Computed values

## MgCuF3 in P2/m
HSE06+D3(BJ) results
calculated band gap Eg: 3.39 eV

## rock-salt tin antimonide in Fm-3m, uniaxial strain ∥ [001]: +1%
LDA results
calculated band gap Eg: 0.00 eV
experiment: unstrained SnSb (phase not stated): band gap 0 eV (a metal, no gap)

## AlBNP in P-6m2, uniaxial strain ∥ [11-20]: +3%
PBE0@PBE results
calculated band gap Eg: 1.00 eV

## Al4P3Sb in Cm, applied [010]–[001] shear of +2.4%
HSE06@PBE results
calculated band gap Eg: 1.27 eV

## SnSi3C4 in P-43m, +1% uniaxial strain along [111], other dimensions held
GW (G₀W₀@PBE) results
calculated band gap Eg: 2.41 eV

## HfC in R3m
HSE06 results
calculated band gap Eg: 1.32 eV

## cubic BaTiO3 in Pm-3m
HSE06 results
calculated band gap Eg: 3.15 eV
experiment: band gap 3.41 eV (thermal gap from high-temperature equilibrium conductivity (above 600 C), conductivity minimum vs PO2)

## monoclinic lanthanum borate, uniaxial strain ∥ [001]: -1%
HSE06 results
calculated band gap Eg: 6.23 eV

## Ga2TeSe in P3m1, (0001) in-plane biaxial strain of -1.2%
HSE06@PBE results
calculated band gap Eg: 0.96 eV
experiment: GaTe0.5Se0.5 (alloy, monoclinic, C2/m): band gap 1.8 eV (nanostructure, photoluminescence)

## ScGa2AlN4 in P3m1, 16 GPa
GW (G₀W₀@PBE) results
calculated band gap Eg: 4.04 eV

## 8H-SiC in P63mc, -4.5% uniaxial strain along [0001], other dimensions held
LDA results
calculated band gap Eg: 1.35 eV
experiment: unstrained SiC (8H, P63mc): band gap 2.86 eV (indirect, exciton gap)

## BiCoS3 in P4mm, +1% uniaxial strain along [001]
LDA results
calculated band gap Eg: 0.00 eV

## CdSnO2 in Pm
rev-vdW-DF2 results
calculated band gap Eg: 0.50 eV

## La2ScAlO6 in P4/mmm, 4.5 GPa
r²SCANh results
calculated band gap Eg: 4.22 eV

## GeSi2O6 in C222
PBEsol results
calculated band gap Eg: 4.25 eV

## KMgSb in P4/nmm, (110) in-plane biaxial strain of -3%
HSE06@PBE results
calculated band gap Eg: 1.87 eV

## monoclinic BaBiO3 in C2/m, +2.4% biaxial strain in the (010) plane, other dimensions held
r²SCAN results
calculated band gap Eg: 0.22 eV

## Ge3Si2 in R-3m, (0001) in-plane biaxial strain of +1.2%
r²SCAN results
calculated band gap Eg: 0.61 eV
experiment: Si0.4Ge0.6 (alloy, amorphous): optical gap 1.53 eV (film, hydrogenated (about 10 at.% H), E04 gap (absorption 10^4 cm-1), photothermal deflection spectroscopy)

## InAlN2 in R3m
PBE0@PBE results
calculated band gap Eg: 2.39 eV
experiment: Al0.5In0.5N (alloy, wurtzite, P63mc): optical gap 2.56 eV (film, sputtered on sapphire, degenerate n-type 10^20-10^21 cm-3, Burstein-Moss shifted)

## TaTiRu2Rh2Co2 in Pmmm, (001) in-plane biaxial strain of +2.4%
PBE results
calculated band gap Eg: 0.00 eV

## Hg2AsBr in P3m1
TPSS results
calculated band gap Eg: 0.00 eV

## Hf3GeO8 in Pmm2, at 6 GPa
HSE06@PBE results
calculated band gap Eg: 3.77 eV

## Al3InP4 in P-43m, (001) in-plane biaxial strain of -0.5%
HSE06@PBE results
calculated band gap Eg: 2.38 eV

## BaPbHf2O6 in Pmm2
r²SCAN results
calculated band gap Eg: 4.07 eV